Simulation summary

Formula  Space group  Case  Theory  Remark  Result  experiment
Al₄RhCu₃  Im-3m  -  PET-OMat-S (machine-learned potential)  -  compression modulus 133 GPa  -
PtRuMoTa  Pmmm  -  GGA-PBEsol  -  volume 15.1 Å3/atom  -
BaPdCuAl  R3m  -  r²SCAN  -  volume 24.0 Å3/atom  -
SnPb₃S₄  R-3m  at 4 GPa  GGA-PBEsol  without LO-TO splitting  highest phonon wavenumber at q = 0 (without LO–TO splitting) 250 cm^-1  -
vacancy-ordered double perovskite WRb₂Cl₆  -  -  MACE-MPA-0 (machine-learned potential)  -  volume 30.4 Å3/atom  volume = 27.42 Å³/atom (293 K, diffraction)
InGa2Se2  Cm  on the lattice of InGa2Te2  r²SCAN  -  frequency of the lowest Γ-point optical mode (negative values denote imaginary frequencies) 12.86 cm^-1  -
MgSbAs  Pna2₁  -  optPBE-vdW  -  calculated band gap 0.68 eV  -
ZnYAsS  R-3m  -  PET-OMAD-S+D3(BJ) (machine-learned potential)  -  Voigt–Reuss–Hill shear modulus 28.65 GPa; aggregate Young's modulus Y (VRH) 76.40 GPa; elastic modulus C11 115.2 GPa; elastic modulus C12 66.15 GPa; elastic modulus C13 53.27 GPa; elastic modulus C33 113.7 GPa  -